Tl2RaGeTe4 (P-421c), compare: mixture | DFT (LDA) | LDA equilibrium volume 32.70 Å³ per atom | E_form calculated within the LDA -0.537 eV per atom
SiO2 (I-42d), compare: structure | DFT (LDA) | LDA equilibrium volume 14.87 Å³ per atom | E_form calculated within the LDA -2.754 eV per atom; vs observed: SiO2 (P3221): volume = 12.56 Å³/atom (diffraction); SiO2 (α): formation enthalpy = -910.7 kJ/mol (single crystal, 298.15 K, calorimetry)
monoclinic AgNOF4 (P2_1/c), compare: mixture | DFT (LDA) | LDA equilibrium volume 12.97 Å³ per atom | E_form calculated within the LDA -1.029 eV per atom
cubic Ra2BaWO6 (Fm-3m), compare: elements | DFT (LDA) | LDA equilibrium volume 16.88 Å³ per atom | E_form calculated within the LDA -2.902 eV per atom